First-principles data

[rigid-ion Morse (force field)] cubic BaO₃Ti in Pm-3m: average volume per atom = 13 A^3/atom [experiment: volume 12.87 Å³/atom (diffraction)]
[PBE+U] europium nickel silicide Eu₃Ni₆Si₂ in Im-3m: average volume per atom = 16 A^3/atom
[PBE] GaAlSb2 in C2/m, -2% biaxial strain in the (001) plane: average volume per atom = 23 A^3/atom
[PET-OMat-S (machine-learned potential)] zirconium sulfide Zr₃S₄ in Cmmm: average volume per atom = 20 A^3/atom
[WC] TiP-type AsZr: average volume per atom = 20 A^3/atom [experiment: volume 20.16 Å³/atom (diffraction)]
[Stillinger-Weber (force field)] Cd4S2SeTe in P3m1, P3m1 order with 20% unlike pairs: average volume per atom = 28 A^3/atom
[r2SCAN] GeO₄Si in Imm2, at 5 GPa: average volume per atom = 16 A^3/atom
[revPBE+D3(BJ)] chalcopyrite CuGaSe₂ in I-42d: average volume per atom = 22 A^3/atom [experiment: volume 21.76 Å³/atom (293 K, diffraction)]
[PBE+U] LiScV2O7 in C2: average volume per atom = 13 A^3/atom
[PBE] LuScTa2O8 in P2: average volume per atom = 12 A^3/atom
[PET-OMat-S (machine-learned potential)] PdSn₄ intermetallic in Ccce, -2.25% biaxial strain in the (100) plane: average volume per atom = 24 A^3/atom [experiment: unstrained PdSn4 (Ccce): volume 23.55 Å³/atom (diffraction)]
[PBE] β-Mn2V2O7 in C2/m, +1.2% uniaxial strain along [010]: average volume per atom = 13 A^3/atom [experiment: unstrained Mn2V2O7 (C2/m): volume 12.85 Å³/atom (diffraction)]
[MACE-MPA-0 (machine-learned potential)] Ta3AlC2 in P63/mmc, +1.5% uniaxial strain along [0001]: average volume per atom = 13 A^3/atom [experiment: unstrained Ta3AlC2 (P63/mmc): volume 13.18 Å³/atom (293 K, diffraction)]
[PBE] tantalum iron germanide Ta₃Fe₂Ge in Fd-3m: average volume per atom = 15 A^3/atom
[MACE-MPA-0 (machine-learned potential)] Sr2TiZrO6 in P4/mmm: average volume per atom = 13 A^3/atom
[PET-OMat-S+D3(BJ) (machine-learned potential)] Bi₆S₂Se₃Te₄ in Cm: average volume per atom = 30 A^3/atom
[PBEsol] calcium ruthenium oxide Ca₂RuO₄ in Cmce, -2% biaxial strain in the (001) plane (remark: doubtful): average volume per atom = 12 A^3/atom [experiment: unstrained Ca2RuO4 (Pbca): volume 12.69 Å³/atom (diffraction)]
[GFN1-xTB (tight binding)] B₇GaN₈ in Imm2: average volume per atom = 10 A^3/atom
[PBEsol] NiAs-type CrTe, +2.4% biaxial strain in the (11-20) plane: average volume per atom = 22 A^3/atom [experiment: unstrained CrTe (P63/mmc): volume 21.31 Å³/atom (diffraction)]
[PBE] iron gallium germanide FeGaGe in Fddd: average volume per atom = 15 A^3/atom
[PET-MAD-S 1.6 (machine-learned potential)] hafnium zirconium titanium nitride HfZrTi₂N₄ in Cm, +3% uniaxial strain along [010]: average volume per atom = 11 A^3/atom
[PBEsol] Sn2SiGe3 in Cm, +0.5% uniaxial strain along [010]: average volume per atom = 26 A^3/atom
[PBE] willemite-II N₄Si₃, -1.5% uniaxial strain along [001]: average volume per atom = 10 A^3/atom [experiment: unstrained N4Si3 (P63/m): volume 10.39 Å³/atom (150 K, diffraction)]
[BLYP] CsCl-type MgPd in Pm-3m: average volume per atom = 17 A^3/atom [experiment: volume 15.19 Å³/atom (diffraction)]